Crystal  Symmetry  Case  Theory  Remark  Calculated band gap [eV]  experiment
LaRuCo<sub>2</sub>  R3m  (11-20)-oriented surface, 6.2 Å thick layer  r2SCAN+rVV10  -  0.00  -
Cd<sub>2</sub>SnGeP<sub>2</sub>As<sub>2</sub>  C2  -  revPBE0  -  1.55  -
CuMnBiSe<sub>3</sub>  P2<sub>1</sub>/m  (010)-oriented surface, 7.9 Å thick layer  HISS  not the ground state  2.02  -
Ge₂MoSi₂Ta  Amm2, #38  -  LDA  -  0.00  -
KIrSe<sub>2</sub>  R-3m  -  HSE06  -  1.95  -
AuCu<sub>5</sub>  P-62m  (10-10)-oriented surface, 11.7 Å thick layer  r2SCAN+SOC  -  0.00  -
Sr<sub>2</sub>NF  Fd-3m  (001)-oriented surface, 13.2 Å thick layer  HSE06  -  1.70  -
Ba<sub>2</sub>AgSbO<sub>6</sub>  I4/m  -  DD-r2SCANH  -  1.92  -
wolframite-type GaTaO<sub>4</sub>  P2/c  (010)-oriented surface, 11.2 Å thick layer  HSE06  -  4.88  bulk GaTaO4 (P2/c): band gap 4.61 eV (powder, diffuse reflectance)
ZrAgAl  -  (100) film, about 11 Å thick, with Pd for the outermost Ag  HISS  -  0.00  -
beta-AgAlO<sub>2</sub>  -  -  v2-sregTM  -  0.93  band gap 2.95 eV (orthorhombic β)
MgAu<sub>6</sub>Zn<sub>5</sub>  Immm  (001)-oriented surface, 19.7 Å thick layer  HSE06  -  0.00  -
Sc3Rh4Zn  R-3m  (10-10) surface, 3.8 Å film  HSE06  -  0.00  -
LaRhAsO  P4/nmm  (100)-oriented surface, 6.1 Å thick layer  PBEsol  -  0.00  -
Eu<sub>2</sub>Ti<sub>2</sub>O<sub>5</sub>  P4/mmm  -  HSEsol  -  0.00  -
InGa5Te4S2  Cm  sheet, 2 layers  HISS  -  2.21  -
SnGe<sub>3</sub>S<sub>2</sub>Se<sub>2</sub>  R3m  (11-20)-oriented surface, 9.8 Å thick layer  HSEsol  -  0.84  -
perovskite SrHfS<sub>3</sub>  Pnma  (100)-oriented surface, 10.6 Å thick layer  PBEsol  -  1.57  -
Sr2Ag3Au3Ga8  Immm  -  LDA  -  0.00  -
PbSnMgSe<sub>3</sub>  C2  -  HSE06  -  0.76  -
Ta2RuNiSn2  I-42d  -  HSE12s  -  0.52  -
YIr4Ga6  I-42m  (001) surface, 13.8 Å film  HISS  -  0.00  -
NbSn<sub>2</sub>  I4/mmm  (100)-oriented surface, 5.4 Å thick layer  HSEsol  -  0.00  bulk NbSn2 (Fddd): band gap 0 eV (a metal, no gap)
La2Ag3Cu  Pmm2  -  BLYP  -  0.00  -
Mg<sub>2</sub>CdTe<sub>3</sub>  Cc  -  HISS  -  3.02  -
Hf<sub>6</sub>C<sub>3</sub>N<sub>2</sub>O  C2/m  -  HSE06  -  0.00  -
CsPbInBr<sub>4</sub>Cl<sub>2</sub>  C2  -  r2SCAN  -  3.19  -
Mg<sub>2</sub>ScSn<sub>3</sub>  -  thin (100)-oriented layer, thickness ≈ 9 Å, indexed as {110} in the underlying tetragonal cell, Cd substituted for the outermost Mg  r2SCAN  -  0.00  -
Pt  I4/mmm  (110)-oriented surface, 21.3 Å thick layer  HSE06  -  0.00  bulk Pt (Fm-3m): band gap 0 eV (a metal, no gap)
Ga<sub>4</sub>PAs<sub>2</sub>Sb  P-4m2  -  GW (G0W0 from r2SCAN)  -  1.34  -
perovskite ScCrO<sub>3</sub>  -  (001)-oriented surface, 7.5 Å thick layer  HISS  not the ground state  4.39  -
Ti3In  Pm-3m  -  PBEsol  -  0.00  -